Simulation summary

compound & space group & theory & volume [Å3/atom] & expt. \\
\hline
PrCuGa & Imm2 & DFT (r2SCAN) & 20.8 & - \\
AgGaO$_2$ & Pna2$_1$ & DFT-PBE & 14.2 & volume 13.59 Å³/atom (293 K, diffraction) \\
Rb$_4$LiCuO$_4$ & C2/m & DFT (r2SCAN) & 16.9 & - \\
TaTc$_2$Si & Fm$\bar{3}$m & DFT (r2SCAN) & 14.4 & - \\
Mn$_5$Ga$_2$Cl$_{12}$ & Pm & r2SCAN+U+rVV10 & 24.8 & - \\
NaCdIr2O6 & C2/m & DFT (r2SCAN) & 14.3 & - \\
Li$_2$ReO$_3$ & C2/m & DFT (r2SCAN) & 8.7 & Li2ReO3 (R3c): volume 8.79 Å³/atom (diffraction) \\
BaGdScO$_4$ & P4/nmm & DFT (r2SCAN) & 15.0 & - \\
MnRh$_2$TiTe$_2$ & I$\bar{4}$2d & DFT (r2SCAN) & 19.4 & - \\
Na$_2$TeI$_6$ & P$\bar{3}$1c & r2SCAN+rVV10 & 38.4 & - \\
CsRbFe2O4 & P21 & r2SCAN+U & 17.8 & - \\
V3Mn & Pm-3n & DFT-PBE & 12.7 & - \\
LaClF2 & Cmcm & DFT (r2SCAN) & 18.6 & - \\
Co2Cr3O8 & R-3m & DFT (r2SCAN) & 10.4 & - \\
RbNbO$_3$ & Pbcm & DFT (r2SCAN) & 18.4 & RbNbO3 (P-1): volume 17.24 Å³/atom (diffraction) \\
NbIBr3 & Immm & r2SCAN+D4 & 31.9 & - \\
ScCrN$_2$ & Fmmm & r2SCAN+rVV10 & 10.0 & - \\
Cr$_2$O$_2$(CO$_3$) & C2/c & DFT (r2SCAN) & 9.3 & - \\
Tl$_4$CuOF$_4$ & P4/nmm & DFT (r2SCAN) & 19.7 & - \\
Fe9Co16Al7 & Fm-3m & DFT (r2SCAN) & 11.3 & - \\
TlFeCrF$_6$ & I$\bar{4}$m2 & r2SCAN+U & 14.5 & - \\
β-OsP$_4$ & - & DFT (r2SCAN) & 15.7 & - \\
Na2LaBiO4 & C2 & r2SCAN+rVV10 & 15.2 & - \\
GdScTl & P6$_3$/mmc & DFT (r2SCAN) & 26.4 & - \\
Mn3SeS2 & Immm & DFT (r2SCAN) & 18.1 & - \\
RbYTe$_2$ & P6$_3$/mmc & DFT-PBE & 37.9 & - \\
VCoSb & F-43m & DFT-PBE & 16.5 & - \\
ZnHfN$_2$ & P3m1 & hybrid DFT (HSE06) & 12.1 & - \\
CsCuHgSe$_2$ & Cccm & r2SCAN+rVV10 & 26.7 & - \\
LaSi$_2$ & Cmmm & DFT (r2SCAN) & 21.7 & - \\
CrOF3 & Cm & r2SCAN+U & 16.6 & - \\
CsCoO$_2$ & Pna2$_1$ & r2SCAN+U & 18.1 & - \\